Calculated properties

In the lab, LaNiO3 (R-3c) shows a bulk modulus of 188 GPa (powder, room-temperature measurement).
Q: What does DFT (PBEsol) give for rhombohedral LaNiO₃?
A: The bulk modulus is 190 GPa.

Q: What does r2SCAN meta-GGA give for Cs8SnSb4 in Fd-3m?
A: The formation enthalpy is -0.58 eV atom⁻¹.

Task: estimate the PBEsol, with HSE06's band energies result for CdZnTe₂ in I-42d, No. 122.
Answer: p-type weighted mobility μp(md*/m0)^(3/2) 72 cm²/Vs and μp in the basal plane of a uniaxial (tetragonal, trigonal or hexagonal) crystal 150 cm²/Vs

Q: What does r²SCAN+rVV10 give for CsKIn2Sb8 in Pmn21?
A: The shear modulus G is 14 GPa and the E is 36 GPa.

In experiments on Al2O3 (corundum, R-3c), the thermal conductivity is 0.3 W/(cm K) (in the basal plane, 298 K). In experiments on Al2O3 (α (sapphire), R-3c), the thermal conductivity is 35 W/(m K) (single crystal, along c).
Q: What does HSE06 hybrid DFT give for Al₂O₃ in Pbcn, No. 60?
A: The κL along a at room temperature (HSE06, BTE) is 19.51 W/mK, the lattice thermal conductivity along the b axis at room temperature from the Boltzmann transport equation with HSE06 is 23.31 W/mK, the κL,c (300 K, BTE, HSE06) is 19.75 W/mK, the Λ at κ_cum/κL = 0.5 (HSE06 phonon BTE, 300 K) is 30.2 nm, the average isotopically pure lattice thermal conductivity at room temperature (BTE, HSE06) is 20.91 W/mK and the relative weight of the four-phonon channel in the scattering of phonons that carry heat, from HSE06-based Boltzmann transport at room temperature is 2.9 %.

Q: What does r2SCAN meta-GGA give for La₃Th in Pm-3m, No. 221?
A: The magnetic moment is 0.00 μ_B/atom.

Task: estimate the r²SCAN+U result for Ba2La4CuPtO10 in Cmmm.
Answer: calculated E_gap 1.71 eV

Q: What does DD-r²SCANH give for KMgPO₄ in P2₁, No. 4?
A: The calculated E_gap is 9.29 eV.

Task: estimate the r²SCAN+rVV10 result for Cs2NiTe2 in C2.
Answer: cell volume per atom 39.8 Å^3/atom

Q: What does r2SCAN meta-GGA give for the (112) surface of NiCrO4 in Cmcm?
A: The E_surf is 0.64 J/m2.

Q: What does r2SCAN meta-GGA give for IrPdGe in Pnma, No. 62?
A: The magnetic moment is 0.00 μ_B/atom.

Q: What does r2SCAN meta-GGA give for a (20-21) slab of NiGe in P6/mmm, No. 191 (without spin polarization)?
A: The work function is 4.87 eV.

Q: What does r2SCAN meta-GGA give for Cd₄SbP₃ in Pc, No. 7?
A: The shear modulus G is 27 GPa and the E is 70 GPa.

Q: What does r²SCAN+D4 give for Li13I17 in C2?
A: The ρ is 4.29 g/cc and the energy relative to the most stable decomposition products is 19 meV per atom.

Q: What does DFT (PBEsol) give for a (11-21) slab of Ni₆Si₂B in P-62m, No. 189 (without spin polarization)?
A: The E_surf is 2.22 J/m2.

Q: What does r²SCAN+U+rVV10 give for VOF4 in P21/m?
A: The formation enthalpy is -2.44 eV atom⁻¹.

Q: What does r2SCAN meta-GGA give for a (010) slab of NaPd₃Hg₅ in Aem2, No. 39?
A: The work function is 3.67 eV.

Q: What does r2SCAN meta-GGA give for Sc₄CO₃ in R-3m, No. 166?
A: The shear modulus G is 121 GPa and the E is 296 GPa.

Experiment gives CrS (α) a formation enthalpy of -155.65 kJ/mol (298 K).
Task: estimate the r2SCAN meta-GGA result for CrS in Cccm, No. 66.
Answer: formation enthalpy -0.80 eV atom⁻¹

Q: What does r2SCAN meta-GGA give for the (102) surface of MgSnSb2 in I-42d?
A: The E_surf is 0.53 J/m2.

Q: What does Boltzmann equation in the hybrid HSE06 give for MoF₃ in P6₃22, No. 182 (temperature: 300)?
A: The phonon ⟨Γ/ω⟩ at room temperature (HSE06, BTE) is 1.52 % and the fractional contribution of the wave-like channel to κph at room temperature (BTE, HSE06 force constants) is 2.02 %.

Q: What does HSE06 hybrid DFT give for MgZr2SnSe6 in R3?
A: The calculated minimum direct band gap is 1.41 eV.

Task: estimate the r²SCAN+rVV10 result for In₂Al₂SnTe₄ in P-4, No. 81.
Answer: cell volume per atom 33.5 Å^3/atom

Task: estimate the the bands' velocities (r²SCAN, with PBEsol's spin-orbit correction) result for LuHfN2 in R-3m (spin-orbit: if heavy).
Answer: r2SCAN plasma energy including any spin-orbit correction 6.69 eV